Calculated properties

2H delafossite AuAlO2 was studied in HSE06, where its computed minimum direct band gap equals 2.59 eV and its computed fundamental gap including spin–orbit effects equals 1.73 eV.
Cu2Ta3NbO11 [C2/c, #15] was studied in r2SCAN+U, where its computed minimum direct band gap equals 2.08 eV.
Within HSE06, Ga2GeSe [P-4m2, #115] is found to have a computed minimum direct band gap of 0.75 eV, a volumetric mass density of 5.02 g/cc and an energy relative to competing phases of 16 meV/atom.
Within HSE06, CuInHfSe3 [Cmcm, #63] is found to have a computed minimum direct band gap of 0.94 eV.
Within r2SCAN, Ba2Sc2O5 [Pbam] is found to have a computed minimum direct band gap of 3.28 eV.
Within HSE06+D3, MgBeP2S6 [P-31c, #163] is found to have a computed minimum direct band gap of 3.63 eV, a volumetric mass density of 2.62 g/cc and an energy relative to competing phases of 68 meV/atom.
Within HSE06, Ag3SnGe4P6 [Fmm2, #42] is found to have a computed minimum direct band gap of 0.75 eV.
Mg3H4O [P3m1] was studied in HSE06, where its computed minimum direct band gap equals 5.72 eV.
CuOsF6 [P-1, #2] was studied in r2SCAN+U, where its computed minimum direct band gap equals 0.36 eV.
Mo3Te2Se4 [Cm, #8] was studied in r2SCAN+rVV10, where its computed minimum direct band gap equals 1.33 eV.
Ti2SiO5 [I41/amd] was studied in HSE06, where its computed minimum direct band gap equals 2.37 eV.
Within HSE06, Li5Si2B12 [Amm2] is found to have a computed minimum direct band gap of 0.33 eV.
Within HSE06, hafnium(IV) oxide [Pmn2_1, #31] is found to have a computed minimum direct band gap of 5.80 eV and a computed fundamental gap including spin–orbit effects of 5.44 eV. When HfO2 (monoclinic, P21/c) is measured, the smallest direct gap is 5.61 eV (powder, 300 K, diffuse reflectance). When HfO2 (phase not stated) is measured, the band gap is 6.0 eV (gate dielectric).
Within r2SCAN+rVV10, Cd2AsI [Pna2_1, #33] is found to have a computed minimum direct band gap of 1.17 eV.
Ca4SnO5 [I4] was studied in HSE06, where its computed minimum direct band gap equals 3.84 eV and its computed fundamental gap including spin–orbit effects equals 2.89 eV.
MgAl2SiN4 [Pmn2_1, #31] was studied in HSE06, where its computed minimum direct band gap equals 5.81 eV, its volumetric mass density equals 3.22 g/cc and its energy relative to competing phases equals 4 meV/atom.
Within HSE06+D3, BeCdSn2As4 [I-42m, #121] is found to have a computed minimum direct band gap of 0.81 eV, a computed fundamental gap including spin–orbit effects of 0.64 eV, a volumetric mass density of 5.73 g/cc and an energy relative to competing phases of 10 meV/atom.
Within HSE06, CaAs2O6 [P-31m, #162] is found to have a computed minimum direct band gap of 5.97 eV and a computed fundamental gap including spin–orbit effects of 5.67 eV.
YTiRuO6 [Pna2_1, #33] was studied in HSE06, where its computed minimum direct band gap equals 2.38 eV.
cubic spinel Zn2GeO4 [Fd-3m] was studied in HSE06, where its computed minimum direct band gap equals 3.47 eV. In experiments on Zn2GeO4 (R-3), the band gap is 4.68 eV.
Within r2SCAN, Sr3AgHBrF3 [Imm2, #44] is found to have a computed minimum direct band gap of 2.05 eV.
Within HSE06, Mg5Ge2N6 [Pmma, #51] is found to have a computed minimum direct band gap of 2.71 eV, a computed fundamental gap including spin–orbit effects of 2.71 eV, a volumetric mass density of 3.81 g/cc and an energy relative to competing phases of 107 meV/atom.
ferric niobate [P2_1/c, #14] was studied in r2SCAN+U, where its computed minimum direct band gap equals 2.37 eV and its computed fundamental gap including spin–orbit effects equals 2.29 eV. When FeNbO4 (phase not stated) is measured, the band gap is 2.05 eV (indirect, photoelectrolysis quantum efficiency). When FeNbO4 (alloy, Pbcn) is measured, the band gap is 2.08 eV (photoelectrochemical spectral response).
Within HSE06, LiBiS2 [P3m1, #156] is found to have a computed minimum direct band gap of 2.41 eV and a computed fundamental gap including spin–orbit effects of 1.55 eV.